Q: What does r²SCAN give for a neutral Sr-on-Ba antisite (site 2 of 4) in Ba9SrCa2 (P4/mmm) (24-atom cell)?
A: The electronic DOS in a window of about ±0.4 eV centered on the Fermi energy is 1.406 states/eV per atom.

Q: What does r2SCAN+SOC give for WRb2Br6 (Fm-3m) (remark: doubtful: it includes the strain energy of another functional's geometry)?
A: The enthalpy of formation is -1.3 eV atom⁻¹.
As measured, it has a formation enthalpy of -1106 kJ/mol (single crystal, 298 K).

Task: estimate the PET-OMat-S (machine-learned potential) result for the Au2Ti (101) surface (I4/mmm) (9.5 Å film).
Answer: surface formation energy 1.7 J/m2

Task: estimate the r²SCAN result for CuZrLa (Cmcm).
Answer: calculated band gap 0.0 eV

Q: What does PBEsol give for InPdPt (C2/m)?
A: The lowest optical phonon frequency at Γ (imaginary shown as negative) is 74.05 cm-1.

Q: What does TASK give for NbVMo2Se6Te2 (Imm2)?
A: The electronic DOS in a window of about ±0.4 eV centered on the Fermi energy is 0.234 states/eV per atom, the spin polarization near the Fermi level is 2.80 % and the largest atomic spin magnetic moment is 1.746 μ_B.

Q: What does PET-OMat-S (machine-learned potential) give for Cu2CeSi2 (I4/mmm)?
A: The cell volume per atom is 16 Å^3/atom.
Experimentally, it has a volume of 16.59 Å³/atom (198 K, diffraction).

Task: estimate the r2SCAN+rVV10 result for an In_{Ni} center in IrNiSr3O6 (R-3c) (1 in 4).
Answer: ΔE_sub -1.7 eV